According to r2SCAN+D3(BJ), GaB7N8 in Imm2 (1.5 GPa) has a harmonic average of the effective mass of holes over crystal directions of 0.790 mₑ.
Experimentally, unstrained BN (cubic, F-43m) has a static permittivity of 7.1 (300 K, IR reflectivity). At the r²SCAN level, boron nitride in F-43m (uniaxial strain ε = +2.4% along [110]) shows a static dielectric constant of 7.
According to GLLB-SC, TaNb2AsO10 in Pm (2.5 GPa) has an electron effective mass of 1.04 mₑ.
Experiment gives HAlO2 (Pnma) a volume of 7.38 Å³/atom (diffraction). According to PBEsol, pyrite-type HAlO2 has an atomic volume of 7 Å^3/atom.
According to PBE, Zn4S3Se in P3m1 (uniaxial strain ε = +2% along [11-20]) has an electron effective mass of 0.16 mₑ.
According to PBEsol+D3(BJ), Bi2Te2S in R-3m ((0001) in-plane biaxial strain of +2.4%) (remark: without LO-TO splitting) has a top zone-centre optical mode of 194 cm^-1.
According to PET-OMat-S (machine-learned potential), hexagonal silver nickelate in P63/mmc (remark: without LO-TO splitting) has a top zone-centre optical mode of 572 cm^-1.
According to PET-OMAD-S (machine-learned potential), Cd2HgS2Se in P3m1 has a lowest optical phonon frequency at Γ (imaginary shown as negative) of 24.29 cm^-1.
According to PBE, L21-TiNi2Al has a heat of formation of -0.6 eV/atom.
According to PBEsol, GeSi5N8 in Pm ((010) in-plane biaxial strain of +2.4%) has a calculated band gap Eg of 3.5 eV.
According to LDA, Y3In5N8 in Cmm2 (+2.4% (001) biaxial strain, out-of-plane dimension fixed) has a mean in-plane normal stress in the tension-positive convention of 9.499 GPa.
At the GFN1-xTB (tight binding) level, SiSn in Cm (+0.75% uniaxial strain along [010]) shows an atomic volume of 27 Å^3/atom.
At the PBEsol level, CoNiSi4 in P4/mmm ((001) in-plane biaxial strain of -3%) shows an a of 3.661 Å, a c-axis length of 5.533 Å, a volumetric mass density of 5.149 g cm⁻³, an average nearest-neighbor distance of 2.283 Å, a d_min(Co–first shell) of 2.278 Å and a first-shell Co bond distance (max.) of 2.278 Å.
According to MACE-MPA-0 (machine-learned potential), In2Ga2P3As in Pm has an atomic volume of 24 Å^3/atom.
At the LDA level, V2TaNbSe8 in C2/m shows a ⟨dNN⟩ (Se site, 3-fold coordination) of 2.486 Å.
According to PBEsol, RhCuAl4 in I422 has an average DOS within approximately ±0.2 eV of the Fermi level of 0.413 states/eV per atom.
According to Tersoff (force field), BC8 carbon ((110) in-plane biaxial strain of -2.4%) has a strain-induced change in total energy of 20.83 meV per atom and a mean in-plane normal stress in the tension-positive convention of -26.74 GPa.
At the MACE-MPA-0 (machine-learned potential) level, SrBaZr2O6 in Pmm2 shows a bulk elastic modulus of 143 GPa.
According to HSE06, aluminum tantalate in P1 has a calculated band gap Eg of 5.2 eV.
According to PET-OMAD-S (machine-learned potential), Hf2SiGe3N8 in Cm has a heat of formation of -0.7 eV/atom.
According to r²SCAN, ThNi2Ge2 in I4/mmm has a heat of formation of -0.7 eV/atom.
At the r²SCAN level, W2TiVO8 in Immm (remark: not the ground state; doubtful: it includes the strain energy of another functional's geometry) shows a heat of formation of -2.6 eV/atom.
At the PW91 level, ZrSi2O6 in C222 (remark: doubtful) shows a harmonic average of the effective mass of holes over crystal directions of 1.918 mₑ.
At the PET-MAD-S 1.6 (machine-learned potential) level, Ag3Cu3Sn2 in Pm ((001) in-plane biaxial strain of +0.8%) shows a strain-induced change in total energy of 0.311 meV per atom and a mean in-plane normal stress in the tension-positive convention of 0.419 GPa.